Simulation summary

PBEsol+D3 predicts that a sheet of CdClI (P21/m) (2 layers) has a calculated minimum direct band gap of 2.628 eV.
GGA-PBEsol predicts that a neutral Sn-on-Au antisite in SrAu2ZnSn (I-4m2) (25-atom cell, from the pure elements) has a defect formation enthalpy ΔHf of 0.31 eV.
r²SCAN predicts that the (100) surface of K2PtAs2 (Cmcm) (6.3 Å film) has an E_vac − E_CBM of 1.05 eV.
r²SCAN predicts that substitutional indium on the cadmium site (next to 3 S and 1 Te) in trigonal Cd3Mg3STe5 (P3m1) (1 in 12) (remark: doubtful: the moment doesn't fit the electron count, so bands are partly filled on this k-mesh) has a total spin moment ms of the cell of 0.556 Bohr magnetons and a largest local magnetic moment (spin contribution) of 0.136 Bohr magnetons.
MACE-MPA-0 (machine-learned potential) gives rhombohedral AuNi3PtSc (R3m) (remark: doubtful: the cell and its end members may not have kept one structure) a mixing enthalpy with respect to F-43m ScNi4Au and F-43m ScPt4Au of -44.78 meV/atom.
rVV10 gives substitutional germanium on the silicon site in cubic perovskite strontium metasilicate (1 in 8) (remark: doubtful: it includes the strain energy of another functional's geometry) an energy of substitution of 2.78 eV.
r²SCAN gives orthorhombic CuFe5Ni6 (010) (Cmmm) (10.5 Å film) a net spin moment of 1.61 μB/atom.
HSE predicts that rutile tin(IV) oxide (101) (5.3 Å film) has a calculated band gap of 2.44 eV. In the lab, bulk SnO2 (tetragonal, P42/mnm) shows a band gap of 3.6 eV.
LDA gives monoclinic dipotassium ditungstate (P2_1/c) an average volume per atom of 13.7 Å^3/atom. Measurements on K2W2O7 (P21/c) find a volume of 14.36 Å³/atom (diffraction).
r²SCAN predicts that substitutional lithium on the silicon site in low quartz (silicon(IV) oxide) (4.17% Li) has a lattice constant a of 4.932 Å, a c of 5.416 Å, an avg. dopant–NN distance (4 neighbors) of 1.837 Å and a ΔV/V (per-atom volumes) of 0.593 %.
r²SCAN+D3(BJ) predicts that substitutional titanium on the indium site in beta-indium(II) selenide (1 in 16) has a lattice constant a of 4.015 Å, a c of 16.95 Å, an avg. dopant–NN distance (4 neighbors) of 2.564 Å and a ΔV/V (per-atom volumes) of -0.798 %.
HSE gives substitutional strontium on the magnesium site in magnesium aluminium oxide spinel (Fd-3m) (1 in 8) a calculated maximum gap around the Fermi energy of 6.660 eV and a calculated energy gap between occupied and unoccupied states of 6.660 eV.
SevenNet-0 (machine-learned potential) gives Ga substituting for Zn (next to 4 Se) in HgZnSeTe (P-4m2) (1 in 8) an energy of substitution of 0.24 eV.
GGA-PBEsol predicts that substitutional cadmium on the magnesium site in cubic Ag2MgZn (Fm-3m) (1 in 8) has an energy of substitution of 0.56 eV.
MS1 predicts that substitutional magnesium on the indium site in triclinic Ga5In2Sb7 (P1) (1 in 4) has a calculated energy gap between occupied and unoccupied states of 0.000 eV.
BEEF-vdW gives tetragonal Al3Ru4W (100) (I4/mmm) (10.6 Å film) a work function φ of 5.05 eV.
HSE gives monoclinic Mn2S4V (001) (C2/m) (15.6 Å film) an average DOS within approximately ±0.2 eV of the Fermi level of 0.237 states/eV per atom, a spin polarization around the Fermi energy of 95.95 % and a largest local magnetic moment (spin contribution) of 3.861 Bohr magnetons.
HSE predicts that a neutral missing gold atom in tetragonal AuCaF4 (I4/mcm) (24-atom cell, from the pure elements) (remark: doubtful: it includes the strain energy of another functional's geometry) has a defect formation enthalpy ΔHf of -0.75 eV.
HISS gives a neutral missing sulfur atom in triclinic STe3Zn4 (P1) (32-atom cell) a calculated maximum gap around the Fermi energy of 2.508 eV and a calculated energy gap between occupied and unoccupied states of 2.508 eV.
optB88-vdW predicts that substitutional iridium on the magnesium site in rock-salt magnesium selenide (1 in 16) has a total spin moment ms of the cell of 0.956 Bohr magnetons and a largest local magnetic moment (spin contribution) of 0.468 Bohr magnetons.
r²SCAN gives Na substituting for Y in AlB2-type YB2 (P6/mmm) (1 in 8) an energy of substitution of 2.92 eV.
N12 gives orthorhombic GaRh5Y6 (001) (Immm) (14.5 Å film) a calculated band gap of 0.00 eV.
PBEsol+SOC predicts that Ta2PtPd4 (C2/m) has a ΔHf of -0.53 eV per atom.
HSE gives P2WO8 (P-3m1) (remark: doubtful: it includes the strain energy of another functional's geometry) a ΔHf of -2.13 eV per atom.